DFT results

## Ga2AlSb3 (P3m1)
PET-MAD-S 1.6 (machine-learned potential) results
V/N: 29 A^3/atom

## TiNbN2 (I4_1/amd), (001) face, 4.3 Å film
PBEsol results
work function: 3.0 eV

## ScAlN2, (11-20) slab, about 8 Å thick ({110} on the underlying cubic axes), with In for the outermost Al
LAK results
electron affinity: 3.3 eV

## H4MgCdO4 (C2/m)
PBE+D3(BJ) results
E_form: -1.4 eV atom⁻¹

## vacancy-ordered double perovskite Cs2PbCl6 (Fm-3m), (111) surface, 18.8 Å film
PBE0@PBE results
VBM depth below vacuum: 8.4 eV

## tantalum disulfide, I_S in a sheet, 1 in 24
PBEsol results
remark: doubtful
work function: 6.0 eV

## Ga2SbP (P-4m2)
PET-MAD-S 1.6 (machine-learned potential) results
highest Gamma-point phonon wavenumber of the calculated cell: 325.6 cm^-1
enthalpy of mixing ΔH_mix from the F-43m end members GaSb and GaP: 78.22 meV/atom

## Ga2B3N2P3 (Cm)
PBEsol results
V/N: 12 A^3/atom

## theta-alumina
r2SCAN results
V/N: 9 A^3/atom
experimental value: volume 9.37 Å³/atom (diffraction)

## Ge5Si (Cm), Ga substituting for Si, under +1.5% of biaxial strain in the (11-20) plane ({110} on the underlying cubic axes), 11.1% Ga
PBE results
theoretical energy separation between the highest filled and lowest empty states: 0.000 eV

## WSSe (P3m1)
r²SCAN+D3(BJ) results
lattice parameter a: 3.232 Å
length of lattice vector c: 25.49 Å

## WGeSi (I4mm), (110) face, 11.5 Å film
SCAN results
theoretical VBM–CBM gap: 0.0 eV

## In2SbI (P6_3mc)
PBE+D3(BJ) results
V/N: 40 A^3/atom

## InGaS2 (P-3m1), ultrathin sheet, 2 layers
PET-OMat-S+D3(BJ) (machine-learned potential) results
energy of cleavage: 0.3 J/m2

## TaNbN2 (P-6m2), Hf substituting for Ta, 1 in 8
SevenNet-0 (machine-learned potential) results
energy of substitution: -1.0 eV

## ScInN2 (C2/m), (100) face, 6.9 Å film
MACE-MPA-0 (machine-learned potential) results
surface formation energy: 0.9 J/m2

## InGaAl2Sb2As2 (Pm)
PET-OMat-S (machine-learned potential) results
E_form: -0.2 eV atom⁻¹

## CdGa2 (P-3m1), Zn_Ga, 1 in 18
vdW-DF results
remark: doubtful: it includes the strain energy of another functional's geometry
energy of substitution: 0.2 eV

## Mo2S3Te (P3m1), S_Mo^{×} (next to 3 S and 3 Te), 24-atom cell
PBE+D3(BJ) results
mean outward NN displacement Δr around the defect: 0.082 Å
largest host-atom relaxation distance: 0.122 Å

## Sn2SiGeO8 (Pm)
PBE results
E_form: -1.8 eV atom⁻¹

## GaAl3N4 (Pm), Cd_Al (site 1 of 3), 1 in 12
HSE06 results
theoretical maximum gap around the Fermi energy: 3.269 eV
theoretical energy separation between the highest filled and lowest empty states: 0.917 eV
total spin magnetic moment of the cell: 1 μB
maximum site-projected spin moment: 0.459 μB
experimental value: Al0.75Ga0.25N (alloy, wurtzite, P63mc): band gap 5.25 eV (film, 300 K, deep-UV photoluminescence)

## CoCu (P-6m2), (11-20) face, 6.1 Å film
PBEsol results
surface formation energy: 2.3 J/m2

## Y2Sc3N5 (I4/mmm)
PBEsol results
incompressibility: 189 GPa

## CuInAl (F-43m), (110) face, 6.5 Å film
PBE results
remark: doubtful
near-Fermi-level density of states (DOS, window half-width ≈ 0.2 eV): 0.434 states/eV per atom